Simulation summary

With PET-OMat-S (machine-learned potential), we obtain for Au2GaBS4 in I-4 (remark: without LO-TO splitting) an ω_max(Γ) of 579 1/cm.
With r2SCAN meta-GGA, we obtain for Mg4SSe3 in #221 a lowest optical phonon frequency at Γ (imaginary shown as negative) of 81.58 1/cm, a mean κ_lat (T = 300 K) of 8.737 W/m-K and an average lattice thermal conductivity of the isotopically pure crystal at 300 K of 8.856 W/m-K.
With rVV10, we obtain for SnZrHf2Se6S2 in #5 a bulk modulus B of 35 GPa.
Calculations on WNb6 in #12 with GFN1-xTB (tight binding) yield a V/N of 18.5 Å³ per atom.
Calculations on SrIr3B2 in P6/mmm with PET-OMat-S (machine-learned potential) yield an elastic modulus C44 of 116.7 GPa, a VRH Poisson's ratio of 0.253, a polycrystalline P-wave velocity of 5.304 km/s, a S-wave velocity of the polycrystalline material of 3.051 km/s and a Debye temperature Θ_D from the average sound velocity of 419.1 K.
Calculations on Ti2GeC in #166 with r2SCAN meta-GGA yield a formation energy from the elements of -0.85 eV per atom.
With GFN1-xTB (tight binding), we obtain for Si in Ia-3 (+3% uniaxial strain along [001]) a lowest optical phonon frequency at Γ (imaginary shown as negative) of 140.3 1/cm.
With r2SCAN meta-GGA, we obtain for AuBa in #194 a V/N of 41.6 Å³ per atom. Experimentally, AuBa (Pnma) has a volume of 32.83 Å³/atom (diffraction).
With DFT (PBEsol), we obtain for Ba2PbGeO6 in P21 (remark: doubtful) a hole effective mass (harmonic mean over directions) of 3.949 m0.
Calculations on GaInCu2O4 in #51 with r2SCAN meta-GGA (remark: doubtful) yield a hole effective mass (harmonic mean over directions) of 2.983 m0.
With DFT (PBEsol), we obtain for high-cristobalite aluminum phosphate (remark: without LO-TO splitting) an ω_max(Γ) of 1167 1/cm.
With r2SCAN+D3(BJ)-ATM, we obtain for SrLaAsS in R3m a hole effective mass (harmonic mean over directions) of 0.619 m0.
Calculations on InCo in #221 with r2SCAN meta-GGA yield a V/N of 15.0 Å³ per atom.
Calculations on Mg7ZnGe4 in P-43m with PBEsol+D3(BJ) yield a V/N of 20.2 Å³ per atom.
Calculations on Al2B5N6P in #160 (under biaxial strain of +3% in the (0001) plane, other dimensions fixed) with PET-OMat-S (machine-learned potential) yield a total energy per atom referenced to zero strain of 24.50 meV per atom and an avg. in-plane stress (+ = tension) of 15.31 GPa.
With DFT (PBEsol), we obtain for FeRh2In in P4/mmm an elastic modulus C12 of 207.1 GPa, an elastic modulus C13 of 166.5 GPa, an elastic modulus C33 of 249.7 GPa, an elastic modulus C44 of 99.46 GPa, a largest local magnetic moment (spin contribution) of 3.233 μB and a VRH Poisson's ratio of 0.396.
With DFT-LDA, we obtain for gamma-titanium aluminide (-2% strain applied along the [001] axis) a lowest optical phonon frequency at Γ (imaginary shown as negative) of 283.3 1/cm.
Calculations on HfRb2Cl4Br2 in #139 with HSE06 hybrid DFT (remark: doubtful: it includes the strain energy of another functional's geometry) yield a formation energy from the elements of -2.04 eV per atom.
With PET-OMAD-S (machine-learned potential), we obtain for SnSTe in F-43m a lowest optical phonon frequency at Γ (imaginary shown as negative) of 40.09 1/cm.
Calculations on Li2CsCl3 in #71 with PBEsol+D3(BJ) yield a theoretical band gap E_g of 5.51 eV.
Calculations on BaCu2In in Pmma with DFT (PBEsol) yield a S-wave velocity of the polycrystalline material of 1.693 km/s and a Debye temperature Θ_D from the average sound velocity of 199.6 K.
With DFT-LDA, we obtain for half-Heusler CoMnTe (+3% strain along the [111] axis, no transverse cell relaxation) a near-Fermi-level density of states (DOS, window half-width ≈ 0.2 eV) of 0.500 states/eV per atom, a mean magnitude of the group velocity on the Fermi surface of 3.826 10⁵ m/s, a spin polarization near E_F of 99.88 % and a largest local magnetic moment (spin contribution) of 3.387 μB.
Calculations on GaAgHf in #38 with DFT (PBEsol) yield a bulk modulus B of 131 GPa.
Calculations on Au2AgZn in P4/mmm with HSE06 hybrid DFT yield a lowest optical phonon frequency at Γ (imaginary shown as negative) of 61.80 1/cm.
With r2SCAN meta-GGA, we obtain for AlGa2Ni2 in #164 a V/N of 13.5 Å³ per atom.
With HSE06 hybrid DFT, we obtain for AuMo7 in #123 (remark: doubtful: it includes the strain energy of another functional's geometry) a formation energy from the elements of 0.22 eV per atom.
With DFT (PBEsol), we obtain for L12 Pd3Pt in #221 (remark: without LO-TO splitting) an ω_max(Γ) of 227 1/cm.
With rSCAN, we obtain for Al4PAs3 in #25 (-1.5% strain applied along the [001] axis) a theoretical minimum direct energy gap of 1.662 eV.
Calculations on Cs3FrAt4 in #229 with DFT (PBEsol) yield an orientationally averaged electronic relative permittivity ε_r,∞ of 3.923, a directionally averaged long-wavelength refractive index of 1.981 and a Δn (n_e − n_o) of 0.000.
With HSE06 hybrid DFT, we obtain for Nb3Ta4 in #191 (-2.4% biaxial strain parallel to (0001)) a V/N of 17.9 Å³ per atom.
Calculations on AgH4MoNSe4 in #82 with HSE06+D3 yield a V/N of 18.2 Å³ per atom.
With DFT (PBEsol), we obtain for Ga2Zn2O5 in #160 (+3% biaxial strain parallel to (10-10)) a total energy per atom referenced to zero strain of 13.36 meV per atom and an avg. in-plane stress (+ = tension) of 6.490 GPa.